Computed values

A (010)-oriented slab of Ca₃Pd (about 10 Å thick) was studied in TASK, where its workfunction equals 2.4 eV.
RhCo₃ (P6₃/mmc, no. 194) was studied in PBEsol+DMFT, where its largest paramagnetic-state d-shell local moment at long times equals 0.785 Bohr magnetons and its max. d-shell μ_inst equals 1.653 Bohr magnetons.
a (111)-oriented VRh₃ surface (Pm3̄m, no. 221) (8.7 Å film) was studied in DFT-r2SCAN, where its average nearest-neighbor distance equals 2.497 Å, its slab thickness d between the centres of the outermost atoms equals 6.476 Å and its shortest interatomic distance equals 2.482 Å.
Nb₅Te₄ (I4/m, no. 87) was studied in DFT-r2SCAN, where its a-axis lattice constant equals 10.37 Å and its unit cell dimension c equals 3.714 Å. Experimentally, it has a = 10.231, c = 3.719 Å (diffraction).
Ti₂Co₂Cu (P4/mbm, no. 127) was studied in DFT (LDA), where its density of electronic states g(E) within roughly 0.4 eV on either side of the Fermi level equals 0.776 states/eV per atom.
a (110)-oriented Li₄UO₅ surface (I4/m, no. 87) (18.9 Å film) was studied in DFT-PBEsol, where its valence band maximum below the vacuum level equals 5.4 eV.
Silicon on the antimony site (SiSb) in Gd₃Cu₃Sb₄ (I4̄3d, no. 220) (1 in 16) was studied in DFT-PBEsol, where its a-axis lattice constant equals 9.469 Å, its ⟨dNN⟩ (dopant site, 3-fold coordination) equals 2.457 Å and its volumetric strain based on volume per atom equals -0.771 %.
a (010)-oriented BaN₆ surface (P2₁/m, no. 11) (6.5 Å film) was studied in HISS (remark: doubtful: it includes the strain energy of another functional's geometry), where its surface formation energy equals 0.3 J/m².